Computed values

orthorhombic Y$_2$MgPdO$_5$ (Pca2$_1$, orthorhombic); r²SCAN; volume 12.6 Å³/atom
α-dicalcium silicate (P-3m1, trigonal); r²SCAN; volume 12.9 Å³/atom; vs experiment: Ca2SiO4 (P21/c): volume = 12.37 Å³/atom (diffraction)
Mg6Ti8N7 (R-3m); r²SCAN; volume 13.2 Å³/atom
VSe (P63/mmc); HSE06+D3; volume 17.6 Å³/atom; vs experiment: volume = 16.59 Å³/atom (diffraction)
tetragonal Ta$_2$WSi (P4$_2$/nbc, tetragonal); r²SCAN; volume 16.1 Å³/atom
triclinic Si$_5$B$_{24}$ (P1, triclinic); r2SCAN+rVV10; volume 9.8 Å³/atom
BiMnF6 (P21/m); r2SCAN+U+rVV10; volume 13.0 Å³/atom
Nb2Fe3Sn (P63/mmc); r²SCAN; volume 15.2 Å³/atom
MoBe2C2 (P63/mmc); r2SCANh; volume 8.0 Å³/atom
tetragonal MnCo$_3$Al$_2$ (P4/mmm, tetragonal); r²SCAN; volume 11.5 Å³/atom
tetragonal Ca$_4$Nd$_4$Cu$_3$Al$_2$O$_{16}$ (I4/mmm, tetragonal); r²SCAN; volume 12.0 Å³/atom
rhombohedral Fe$_2$GaVO$_6$ (R3, rhombohedral); r2SCAN+U; volume 10.1 Å³/atom
triclinic Ni$_2$In$_2$O$_5$ (P1, triclinic); r2SCAN+U; volume 11.2 Å³/atom
rhombohedral Co$_3$Ga$_2$Al$_2$ (R-3m, rhombohedral); r²SCAN; volume 12.9 Å³/atom
Cu₂TbAg₆K₅F₃₂ (P2, monoclinic); HSE06; volume 16.7 Å³/atom
triclinic La$_2$VTe$_5$ (P-1, triclinic); r2SCAN+rVV10; volume 29.8 Å³/atom
Cs2RbK6P3 (Pmmn); LAK; volume 32.5 Å³/atom
rhombohedral NbAl$_2$C$_3$ (R-3m, rhombohedral); r2SCAN+rVV10; volume 11.3 Å³/atom
monoclinic Li$_3$MgNi$_3$OsO$_8$ (P2, monoclinic); r2SCAN+U; volume 9.2 Å³/atom
hexagonal LaTa$_5$N$_4$ (P6$_3$/mmc, hexagonal); r²SCAN; volume 13.3 Å³/atom
monoclinic Pd$_3$B$_2$ (C2/m, monoclinic); r²SCAN; volume 11.2 Å³/atom
monoclinic MnAuSi$_2$ (C2/m, monoclinic); r²SCAN; volume 13.5 Å³/atom
triclinic BaTeO$_2$(SO$_4$) (P1, triclinic); r²SCAN; volume 16.0 Å³/atom
ZnTiN2 (P4/nmm); r²SCAN; volume 12.2 Å³/atom